Calculated properties

Mo₂S₂SeTe (space group P3m1), +0.5% (0001) biaxial strain
functional: PBE+rVV10L
remark: doubtful
electron effective mass: 0.71 m_e

lead hafnium oxide (space group P4mm)
functional: DFT-PBE
volume: 14.5 A^3/atom
lab value: PbHfO3 (Pbam): volume 14.10 Å³/atom (100 K, diffraction)

Ta₂Se (space group P4/nmm)
functional: PBE+D3(BJ)
volume: 18.2 A^3/atom
lab value: volume 18.67 Å³/atom (diffraction)

Pt₂GeSi (space group Pmc2₁), shear strain of +2.25% between the [001] and [100] directions
functional: MACE-MPA-0 (machine-learned potential)
total energy per atom referenced to zero strain: 1.163 meV/atom
τ_shear: 1.034 GPa

PdCo2MnNi4 (space group P-4m2)
functional: DFT-PBEsol
D(E) averaged from about 0.2 eV below to about 0.2 eV above EF: 1.364 states/eV per atom
DOS spin polarization near EF: -39.30 %
maximum site-projected spin moment: 2.943 μ_B

HfZr2SnO8 (space group P-4m2)
functional: DFT-PBE
electron effective mass: 0.45 m_e

In3Ga4AlAs8 (space group Pm), -1% biaxial strain in the (001) plane
functional: DFT-PBE
distance from In to its farthest first-shell neighbor: 2.666 angstrom
lattice strain perpendicular to the (001) planes: 0.618 %

Mn₃AgN (space group P-4m2)
functional: PET-OMat-S (machine-learned potential)
remark: doubtful
volume: 12.8 A^3/atom
lab value: Mn3AgN (Pm-3m): volume 12.99 Å³/atom (diffraction)

CdI2-type magnesium diiodide, +0.8% (0001) biaxial strain
functional: r2SCAN+D3(BJ)
remark: without LO-TO splitting
top zone-centre optical mode: 259 cm^-1

Mn₄Al₁₁ (space group P-1)
functional: DFT-PBE
maximum site-projected spin moment: 0.773 μ_B

VCoNiSi6 (space group I4mm)
functional: DFT-PBE
D(E) averaged from about 0.2 eV below to about 0.2 eV above EF: 0.304 states/eV per atom

CuIr₃Ni₂ (space group P3m1)
functional: DFT-PBEsol
calculated density: 16.46 g/cm3
nearest-neighbor distance averaged over all atoms: 2.548 angstrom
cell parameter a: 2.658 angstrom
unit cell dimension c: 12.49 angstrom
average distance from the Cu site to its 12 nearest neighbors: 2.651 angstrom

Hf₂ZrSiO₈ (space group I-4m2), -1.5% (001) biaxial strain
functional: DFT-PBEsol
remark: doubtful
distance from O to its farthest first-shell neighbor: 2.029 angstrom

In₂GaAlSb₄ (space group Pm), +1.6% (100) biaxial strain
functional: DFT-PBEsol
volume: 32.1 A^3/atom

ReFe₃Ge₈ (space group C222)
functional: DFT (LDA)
D(E) averaged from about 0.4 eV below to about 0.4 eV above EF: 0.576 states/eV per atom
DOS spin polarization near EF: -21.53 %
maximum site-projected spin moment: 1.401 μ_B

cubic strontium titanium trioxide, (001) in-plane biaxial strain of +1%, no out-of-plane cell relaxation
functional: DFT-PBE
lowest ω_opt(Γ) (< 0 if imaginary): -183.8 cm^-1
⟨ε∞⟩: 6.382
lab value: unstrained SrTiO3 (cubic perovskite, Pm-3m): electronic permittivity 5.1 (single crystal, ellipsometry)